Ca3RuS6 (#167) was studied in DFT (PBEsol), where its energy of formation equals -1.18 eV/atom. Within PBEsol+U+SOC, SmPt2Zn2 (#123) ((110) in-plane biaxial strain of +1.6%, no out-of-plane cell relaxation) is found to have a density of states within about 0.2 eV of the Fermi level of 0.875 states/eV per atom. BaPbO2 (#123) (in the unit cell of BaCaO2) was studied in DFT (PBEsol), where its bulk modulus equals 121 GPa. Within r2SCAN meta-GGA, YRuPO (#129) ((001) in-plane biaxial strain of +1%) is found to have a lattice constant a of 4.004 Å, a lattice constant c of 7.845 Å, a density of 6.256 g/cm³, a mean distance to the nearest neighbour of 2.285 Å, a shortest distance from Ru to its first shell of neighbours of 2.314 Å and a longest distance from Ru to its first shell of neighbours of 2.314 Å. Within r2SCAN meta-GGA, FeCuSn (#63) is found to have a volume of 15.2 Å³/atom. TiPbSe (#129) was studied in DFT-LDA, where its density of states within about 0.2 eV of the Fermi level equals 0.593 states/eV per atom. Ir5Al6 (#71) was studied in MACE-MPA-0 (machine-learned potential), where its lowest optical phonon at the zone centre (negative if imaginary) equals 95.46 cm⁻¹. BeAu2F4 (#121) was studied in PBEsol+D3(BJ) (remark: doubtful: it includes the strain energy of another functional's geometry), where its energy of formation equals -1.34 eV/atom. AuBi2F8 (#12) was studied in r2SCAN meta-GGA (remark: doubtful: it includes the strain energy of another functional's geometry), where its energy of formation equals -2.12 eV/atom. HfZrTi2Te8 (#10) (-0.75% uniaxial deformation along [100]) was studied in GAM, where its density of states within about 0.4 eV of the Fermi level equals 0.463 states/eV per atom. PdCuAsSeS (#36) was studied in SevenNet-0 (machine-learned potential), where its volume equals 19.2 Å³/atom. HfW4Si3C8 (#156) was studied in DFT (PBEsol), where its energy of formation equals 0.31 eV/atom. Within MACE-MPA-0 (machine-learned potential), V2CoGa (#71) (remark: doubtful: it relaxed to a cell whose proportions differ from the given one's by over 8%) is found to have a bulk modulus of 172 GPa. rocksalt cadmium monosulfide was studied in HSE06 hybrid DFT, where its volume equals 20.3 Å³/atom. Experimentally, CdS (F-43m) has a volume of 24.81 Å³/atom (diffraction). SnS2O6 (P-3m1) was studied in SevenNet-l3i5+D3(BJ) (machine-learned potential), where its lowest optical phonon at the zone centre (negative if imaginary) equals -124.9 cm⁻¹. Pt5Ni4Co (#123) was studied in r²SCAN+rVV10 (remark: doubtful: it includes the strain energy of another functional's geometry), where its energy of formation equals -0.14 eV/atom. Within DFT-LDA, C2N2O6S2 (#15) (under 6 GPa pressure) (remark: doubtful) is found to have a hole mass (harmonic mean over directions) of 3.546 m_e. VTl2F4 (I4/mmm) (-1% biaxial strain in the (110) plane) was studied in PET-OMat-S (machine-learned potential), where its volume equals 18.0 Å³/atom. Within DFT (PBEsol), iron monoxide (FeO) (#194) is found to have a mean distance to the nearest neighbour of 2.010 Å and a lattice constant c of 4.228 Å. Within r2SCAN meta-GGA, copper aluminium disulphide (CuAlS2) (#84) (in the unit cell of CuAlSe2) is found to have an elastic constant C13 of 0.03 GPa, an elastic constant C33 of 64.39 GPa, an elastic constant C44 of 3.83 GPa, a Poisson's ratio (Hill average) of 0.152, a longitudinal speed of sound in a polycrystal of 2.562 km/s and a transverse speed of sound in a polycrystal of 1.642 km/s. Fe4Pt3Ni (#47) was studied in HSE06 hybrid DFT, where its density of states within about 0.2 eV of the Fermi level equals 0.300 states/eV per atom, its spin polarisation near the Fermi level equals -46.74 %, its shear modulus (Hill average) equals 60.36 GPa, its Young's modulus (Hill average) equals 162.7 GPa, its largest spin moment on one atom equals 3.575 μB and its Poisson's ratio (Hill average) equals 0.348. Within DFT (PBEsol), VAu (#11) is found to have a lattice constant a of 2.731 Å, a lattice constant b of 2.742 Å, a lattice constant c of 8.080 Å, a density of 13.62 g/cm³, a mean distance to the nearest neighbour of 2.602 Å and a β of the conventional cell of 92.77 °. CdSnO3 (R-3c) was studied in WC, where its mean electron mass equals 0.14 m_e. alpha-PbO2-type tin(IV) oxide (-1.2% uniaxial deformation along [001]) was studied in TASK, where its median energy of the optical transitions equals 11.42 eV. Within MGGAC, K2ZrPoO6 (Fm-3m) is found to have a calculated band gap of 1.52 eV. Zr8In4Cd3Ga (#139) (-1% uniaxial deformation along [001]) was studied in PET-OMAD-S (machine-learned potential), where its volume equals 20.5 Å³/atom. ZrTiSSe3 (#6) (+0.5% uniaxial deformation along [001]) was studied in rev-vdW-DF2, where its volume equals 22.7 Å³/atom. Within LAK, BaSrTiSe4 (#11) (remark: doubtful) is found to have a hole mass (harmonic mean over directions) of 0.881 m_e. ZrHfSe2Te2 (P2/m) (-1.5% uniaxial strain along [100]) was studied in HSE06 hybrid DFT (remark: doubtful: so small a gap may close between the k-points), where its calculated band gap equals 0.03 eV. BaSrH2Br4 (P1) (P1 order with 58% unlike pairs) was studied in PET-OMat-S (machine-learned potential), where its volume equals 29.7 Å³/atom. Within HSE06 hybrid DFT, VAu2 (#63) is found to have a calculated band gap of 0.00 eV. Bi4STe5 (#8) (under +0.75% shear between [010] and [001]) was studied in rev-vdW-DF2, where its hole mass (harmonic mean over directions) equals 0.122 m_e, its energy relative to the unstrained cell equals 0.147 meV/atom and its shear stress equals 0.186 GPa.